Calculated properties

According to r2SCAN meta-GGA, RbKH2I4 (I422) (-1.5% uniaxial deformation along [100]) has a volume per atom of 36.4 Å3/atom.
At the DFT (PBEsol) level, NiAs-type PtSb shows a bulk elastic modulus of 142 GPa.
At the r2SCAN meta-GGA level, ZnSi2O5 (C2/c) shows a first-shell ⟨d⟩ at the Si site of 1.721 Å.
At the DFT (PBEsol) level, TaWMo2C4 (P3m1) shows a volume per atom of 10.5 Å3/atom.
At the r2SCAN meta-GGA level, V3Te2Se2 (C2/m) (antiferromagnetic order between adjacent (010) planes) shows a theoretical band gap of 0.00 eV.
At the GW (G₀W₀@PBE) level, WMoSSe3 (P21/m) (at 0.5 GPa) shows a theoretical lowest direct band-gap energy E_dir of 1.621 eV.
At the r2SCAN+rVV10 level, C5H12Cl2N2Pd (P2_12_12_1) (remark: doubtful) shows a m_h* (harmonic average over directions) of 4.758 m_0.
According to HSE06 hybrid DFT, Mg2HgMnTe4 (P3m1) (remark: not the ground state) has a net spin moment of 0.62 Bohr magnetons per atom.
At the revTPSS level, IrC6N6H3 (P-31m) (remark: doubtful) shows an electron band mass of 1.21 m_0.
According to MACE-MPA-0 (machine-learned potential), θ-Al2O3 (C2/m) (+2.4% uniaxial strain along [100]) has an energy difference ΔE with respect to the unstrained lattice of 3.276 meV per atom and a σ (uniaxial, tension positive) of 4.559 GPa.
According to DD-RSH-CAM, C6H16Cu2N2O12 (P-1) (at a pressure of 1 GPa) has a theoretical lowest direct band-gap energy E_dir of 1.425 eV.
At the HSE06+D3 level, C6Cl4O2 (P2_1/c) (+4.5% biaxial strain parallel to (001)) shows a longest center-to-vertex distance in the Cl coordination polyhedron of 1.686 Å and an out-of-plane strain ε_⊥ for the (001) orientation of -4.072 %.
According to r2SCAN meta-GGA, CoGe2 (C2/m) ((001)-plane biaxial strain: +3%, cell clamped out of plane) has an average nearest-neighbour interatomic distance of 2.445 Å, a shortest Co nearest-neighbour distance of 2.403 Å and a longest center-to-vertex distance in the Co coordination polyhedron of 2.623 Å.
At the rVV10 level, Nb2Se (P4/nmm) shows a DOS near E_F (about ±0.2 eV) of 0.695 states/eV per atom, a polycrystalline shear modulus in the Voigt-Reuss-Hill approximation of 40.40 GPa, a VRH-averaged elastic modulus E of 102.9 GPa, an elastic constant C11 of 218.5 GPa, an elastic constant C12 of 95.84 GPa and an elastic constant C13 of 28.19 GPa.
According to r2SCAN+D3(BJ)-ATM, Sc3Hf2N4 (R-3m) has a volume per atom of 12.8 Å3/atom.
At the DFT-LDA level, YAu3O6 (C2/m) shows a theoretical band gap of 0.86 eV.
At the HISS level, In5Ga3As8 (C2/m) (using the In5Ga3Sb8 cell parameters) shows a theoretical band gap of 0.00 eV.
According to DFT (PBEsol), zinc blende MgTe has a volume per atom of 33.4 Å3/atom. In experiments on MgTe (P63mc), the volume is 33.00 Å³/atom (diffraction).
At the r2SCAN meta-GGA level, CeIrAl4Ga2 (P4/mmm) (at a pressure of 6 GPa) shows a DOS near E_F (about ±0.2 eV) of 0.632 states/eV per atom.
At the r2SCAN meta-GGA level, Zr4P3O (Cmmm) shows a volume per atom of 16.9 Å3/atom.
According to SevenNet-0 (machine-learned potential), FeSe (P6_3/mmc) (remark: not the ground state) has a volume per atom of 14.9 Å3/atom. When it is measured, the volume is 17.02 Å³/atom (diffraction).
According to HISS+SOC, TaV2Ni6Zn3 (Cmmm) has a theoretical band gap of 0.00 eV.
According to r2SCAN meta-GGA, CaIrP (Pmc2_1) has a volume per atom of 19.4 Å3/atom.
At the DFT (PBEsol) level, Ge3SiC2 (Cm) (at a pressure of 7.5 GPa) shows a volume per atom of 13.9 Å3/atom.